First-principles data

SevenNet-0 (machine-learned potential) predicts that Ge2ZrHfO6 [P4/mmm] has an atomic volume of 14.0 A^3/atom.
DFT-LDA predicts that Zn3S2Te [#156] (+1% (0001) biaxial strain) has an energy relative to the unstrained structure of 1.690 meV/atom and an average in-plane normal stress (+ tensile, − compressive) of 1.383 GPa.
In experiments on Ag (Fm-3m), the shear modulus is 30 GPa (polycrystal, annealed, commercial purity), the Young's modulus is 80 GPa (fcc), the C11 is 124 GPa (A1, single crystal, 298 K, adiabatic) and the C12 is 89.4 GPa (single crystal). DFT (PBE) gives silver a DOS at the Fermi level of 0.275 states/eV per atom, an average band velocity magnitude at EF of 14.21 10⁵ m/s, a G_VRH of 25.19 GPa, an E_Hill of 68.78 GPa, a second-order elastic constant C11 of 99.85 GPa and a second-order elastic constant C12 of 77.84 GPa.
LDA+U predicts that PZT 50/50 [#25] (remark: doubtful) has a hole eff. mass (directional harmonic avg.) of 0.493 mₑ.
Experimentally, MgO (Fm-3m) has a volume of 9.34 Å³/atom (diffraction). PBE+U gives magnesium oxide an atomic volume of 9.6 A^3/atom.
DFT (PBEsol) predicts that Mg3Zn5O8 [#8] (-1.5% (100) biaxial strain) has a longest Zn–X distance (X = first-shell neighbor) of 1.981 Å and a strain perpendicular to the (100) plane of 1.588 %.
DFT (PBE) gives dinickel germanide [#194] (-2% (0001) biaxial strain) a strain perpendicular to the (0001) plane of 1.615 %.
MACE-MPA-0 (machine-learned potential) predicts that WMo [#65] (+2% (001) biaxial strain) has an energy relative to the unstrained structure of 19.16 meV/atom and an average in-plane normal stress (+ tensile, − compressive) of 9.286 GPa.
SevenNet-l3i5 (machine-learned potential) predicts that BiRuAl2O6 [#146] has a lowest zone-centre optic mode frequency (negative when imaginary) of 121.6 cm⁻¹.
PBE+D3(BJ) gives TaWMo2Se8 [#8] (+1.5% strain applied along the [010] axis) (remark: doubtful) a N(E) within ~0.4 eV of EF of 0.271 states/eV per atom.
HSE03 gives MgCoO2 [#31] (+2% (010) biaxial strain) a magnetic moment of 0.75 μB/atom.
Measurements on Fe (Im-3m) find a volume of 11.77 Å³/atom (300 K, diffraction). DFT (PBEsol) gives bcc Fe [Im-3m] an atomic volume of 10.9 A^3/atom.
rev-vdW-DF2 gives WReS2Te2 [#187] (remark: without LO-TO splitting) a top zone-centre optical mode of 398 cm⁻¹.
optB88-vdW predicts that Ta2Re2SeTe7 [#156] (under 3 GPa pressure) has a N(E) within ~0.4 eV of EF of 0.704 states/eV per atom.
DFT (PBE) predicts that BaMn9Ge4 [I4/mcm] has a largest atomic spin magnetic moment of 2.120 μB.
DFT-LDA gives Sb4PO4Cl [#12] a heat of formation of -0.95 eV/atom.